Calculated properties

crystal; symmetry; system; method; remark; result; measured
HfZrS2Se2; No. 11; ultrathin sheet, 2 ML; MS1; doubtful: the k-points may have missed a band edge, or a crossing of bands; calculated band gap 1.0 eV; -
Rb3KCu2P2; No. 6; neutral missing Rb atom (site 2 of 3), 32-atom supercell; HSE06 hybrid DFT; -; "calculated widest gap near the Fermi level 1.506 eV; largest spin moment on one atom 0.072 μB"; -
ordered ZnS0.25Se0.75; No. 121; P replacing Se (site 2 of 2), 1/12 substitution; r2SCAN meta-GGA; -; "lattice constant a 5.555 Å; lattice constant c 11.25 Å; mean distance from the doped site to its 4 nearest neighbours 2.317 Å; change in volume per atom -0.883 %"; -
La4SnAsS2; No. 10; neutral H interstitial defect, 32-atom host supercell, chemical potentials taken from the elemental phases; DFT (PBEsol); -; formation energy -0.2 eV; -
Cs2PdSb2; Cmcm; (010) surface, 7.5 Å film; DFT (PBEsol); -; electron affinity 1.6 eV; -
RbMgIrCl6; No. 149; neutral H interstitial defect, 27-atom supercell; DFT-LDA; -; "calculated widest gap near the Fermi level 1.808 eV; calculated gap between filled and empty levels 0.155 eV"; -
Hf3PtCu2Zn3; No. 157; neutral antisite Cu on the Hf sublattice, 27-atom host supercell, chemical potentials taken from the elemental phases; DFT (PBEsol); -; formation energy 1.7 eV; -
Tl5Te2Br; I4/mcm; neutral Tl-on-Te antisite, 32-atom cell, from the pure elements; vdW-DF-cx; doubtful: it includes the strain energy of another functional's geometry; formation energy 2.2 eV; -
NbPd9Ag2; No. 123; Au replacing Pd (site 1 of 4), 1/18 substitution; SCAN+rVV10; doubtful: it includes the strain energy of another functional's geometry; substitution energy 0.2 eV; -
SrNb2O6; No. 55; -; r2SCAN meta-GGA; -; volume 13 Å³/atom; SrNb2O6 (P21/c): volume 13.18 Å³/atom (diffraction)
AuInTe2; P21; Se substituting for Te (4-fold site), 1 in 16; PBEsol+D3(BJ); doubtful: it includes the strain energy of another functional's geometry; substitution energy -0.2 eV; -
YC3O6H3; R3m; neutral C vacancy, 26-atom cell; WC; doubtful; calculated widest gap near the Fermi level 2.603 eV; -
Y2PdGa; P4/mmm; (110) surface, 12.4 Å film; r²SCAN+SOC; -; surface energy 1.1 J/m2; -
Sr2Au; No. 58; neutral Sr interstitial, 24-atom supercell, Au-rich conditions; SOGGA; doubtful: it includes the strain energy of another functional's geometry; formation energy 1.1 eV; -
Ba3LaFe2O9; P-3m1; neutral Ba vacancy (12-fold site), 30-atom cell, from the pure elements; HSE06 hybrid DFT; doubtful: it includes the strain energy of another functional's geometry; formation energy 9.3 eV; -
Au5Ga2SnPb; No. 8; -; optPBE-vdW; -; formation energy -0.2 eV/atom; -
CdSn2Se2S; No. 139; -; HSE06 hybrid DFT; -; calculated band gap 0.0 eV; -
C14 TiZn2; -; (10-10) slab, 13.0-Å-thick slab; r2SCAN meta-GGA; -; net magnetic moment 0.5 μB/atom; -
ordered LaP0.5As0.5; No. 123; neutral P interstitial, 32-atom supercell; DFT (PBEsol); -; density of states within about 0.4 eV of the Fermi level 0.213 states/eV per atom; -
ZrTaRu; I4mm; -; DFT-LDA; -; "density of states within about 0.2 eV of the Fermi level 0.420 states/eV per atom; mean Fermi velocity 5.548 10⁵ m/s"; -
TaRhCu3Ni; R3m; -; MACE-MPA-0 (machine-learned potential); -; bulk modulus 201 GPa; -
Ca2MoO5; C2; (100) surface, 4.3 Å film; MGGAC; -; electron affinity 1.7 eV; -
Ba2CdSb2; No. 36; neutral Ba interstitial, 30-atom host supercell, chemical potentials taken from the elemental phases; PET-OMat-S (machine-learned potential); -; formation energy 0.6 eV; -
SiO2; No. 2; Mg replacing Si (site 2 of 2), 1/12 substitution; DFT (PBEsol); -; "net spin moment of the cell 2 μB; largest spin moment on one atom 0.423 μB"; -
LuCu2O4; No. 88; -; DFT (PBEsol); -; volume 10 Å³/atom; -
MgZn2SSe2; I-4m2; Sb substituting for Se, 1 in 10; HSE06 hybrid DFT; -; "calculated widest gap near the Fermi level 1.267 eV; calculated gap between filled and empty levels 1.267 eV; net spin moment of the cell 1 μB; largest spin moment on one atom 0.305 μB"; -
Ca2Pd3AgAs4; P-4m2; Mg substituting for Ag, 1 in 4; SG4; -; density of states within about 0.4 eV of the Fermi level 0.348 states/eV per atom; -
Ag2CdSiS4; No. 121; (100) slab, 11.0-Å-thick slab; r2SCAN meta-GGA; -; "mean distance to the nearest neighbour 2.248 Å; distance between the film's outermost nuclei 11.32 Å; shortest distance between two atoms 2.072 Å"; -
1T-PtSe2; -; -; HSE06+D3(BJ); -; density of states within about 0.4 eV of the Fermi level 0.132 states/eV per atom; -
BeZnTe2; No. 122; (110) slab, 8.3-Å-thick slab; WC; -; calculated smallest direct gap 2.376 eV; -
YCr6Ge6; No. 191; (10-11) slab, 3.9-Å-thick slab; HSE06 hybrid DFT; -; work function 4.7 eV; -
Ba2AgZn4Ge3; No. 115; neutral missing Ag atom, 40-atom host supercell, chemical potentials taken from the elemental phases; r²SCAN+SOC; doubtful: it includes the strain energy of another functional's geometry; formation energy 0.1 eV; -